crystal  symmetry  system  method  calculated band gap [eV]  experiment
α-PbO2-type SnO2  Pbcn  -  HSEsol  2.95  SnO2 (Pbcn): band gap 3.74 eV (film, optical transmission)
TiAl<sub>2</sub>SrO<sub>6</sub>  Imm2  -  HSE  3.70  -
SnZrBa<sub>2</sub>O<sub>6</sub>  P4/mmm  -  GGA-PBE  2.06  BaZr0.5Sn0.5O3 (alloy, Pm-3m): band gap 4.2 eV (UV-vis diffuse reflectance at room temperature)
Zr3TiS8  Amm2  at 4.5 GPa  HSE  1.26  -
TiSnPb<sub>2</sub>O<sub>6</sub>  P4mm  -  HSE  2.27  -
GaInO<sub>3</sub>  R3c  -  mBJ  3.83  GaInO3 (β-Ga2O3 type, C2/m): band gap 3.3 eV (approximate)
Ta<sub>2</sub>LuYO<sub>8</sub>  C2  +1.2% (001) biaxial strain  GGA-PBE  4.08  -
Li<sub>4</sub>NH (lithium nitride hydride)  I4<sub>1</sub>/a  -  HSE06@PBE  3.08  -
gamma-tellurium(IV) oxide  P2<sub>1</sub>2<sub>1</sub>2<sub>1</sub>  -1% (100) biaxial strain  PBE+D3  2.86  unstrained TeO2 (amorphous): optical gap 3.37 eV
wurtzite ZnO  P63mc  -  LAK  1.40  band gap 3.2 eV (wurtzite)
NbAlCSi  R3m  lattice fixed to that of VNbCSi  optB88-vdW  0.00  -
MnP-type tungsten monophosphide  -  +1% [100] uniaxial strain, lateral dimensions fixed  r²SCAN  0.00  unstrained WP (Pnma): band gap 0 eV (a metal, no gap)